First-principles data

Formula  Space group  Case  Theory  Result  observed
Ba2B10O17  P-1  -  derived from r2SCAN and from diffusion Monte Carlo on cohesion (with LDA's fixed nodes)  cohesive energy per unit volume from diffusion Monte Carlo 0.617 eV/Å³  -
(112)-oriented La2CaS4 surface  I-42d  -  r2SCAN meta-GGA  surface energy 0.70 J/m2  -
CdI2-type MgI2  -  -  r2SCAN+rVV10  formation energy from the elements -1.22 eV per atom  formation enthalpy = -86 kcal/mol, or -1.24 eV/atom (298 K)
BaCd2P2O8  R-3  -  AFQMC on cohesion (against r2SCAN)  auxiliary-field quantum Monte Carlo correction to the cohesive energy -0.04 eV per atom  -
CdPb3Se4  Pm-3m  -  r2SCAN+rVV10  volume 27.4 Å³ per atom  -
double perovskite NbScBa2O6  -  -  evGW0  calculated band gap 4.91 eV  -
Na6OTe2  Fm-3m  -  diffusion Monte Carlo on cohesion (with LDA's fixed nodes)  cohesive energy E_coh from diffusion quantum Monte Carlo 2.73 eV per atom  -
Mn3N  P6_322  -  r2SCAN+DMFT at 600 K with a fixed double counting, paramagnetic  gap in the paramagnetic DMFT spectral function 0.0 eV; instantaneous on-site magnetic moment m_inst (DMFT) 3.185 Bohr magnetons; long-time μ_loc (DMFT) 2.77 Bohr magnetons  -
Pt11In5  P2/m  (001) surface  r2SCAN meta-GGA  surface energy 1.37 J/m2  -
BaB2Se6  Cmce  -  r2SCAN meta-GGA  volume 25.7 Å³ per atom  volume = 24.85 Å³/atom (diffraction)
W2AlNiO8  P1  -  r2SCAN+U  volume 10.3 Å³ per atom  -
FeZrF6  P-1  -  r2SCAN+U  largest local moment 3.48 Bohr magnetons; saturation magnetic polarisation Js 0.00 T; magnetic energy difference ΔE = E_other − EFM (lowest-energy other order) -1 meV per magnetic atom  -